Computed values

DFT (PBEsol) run on B31 nickel monosilicide, ε_biax = +1.5% in the (001) plane finished: density of electronic states g(E) within roughly 0.2 eV on either side of the Fermi level = 0.253 states/eV per atom, E_strained − E_unstrained = 4.830 meV atom⁻¹, mean in-plane stress σ∥ (positive = tensile) = 4.290 GPa
DFT-LDA run on 2H-germanium, (0001) in-plane biaxial strain of +2.4%, no out-of-plane cell relaxation (remark: without LO-TO splitting) finished: maximum zone-center phonon frequency (no LO-TO splitting) = 286 cm-1; vs observed: unstrained Ge (4-layer polytype, P63/mmc): highest zone-centre phonon = 299 cm⁻¹ (powder, Raman)
DFT (PBE) run on Mg₂Cd₂SSeTe₂ (space group Pmm2, orthorhombic), (001) in-plane biaxial strain of +1%, no out-of-plane cell relaxation finished: calculated Eg (direct) = 1.100 eV
r2SCAN meta-GGA run on BiVC₂ (space group P3m1, trigonal) finished: density of electronic states g(E) within roughly 0.4 eV on either side of the Fermi level = 0.379 states/eV per atom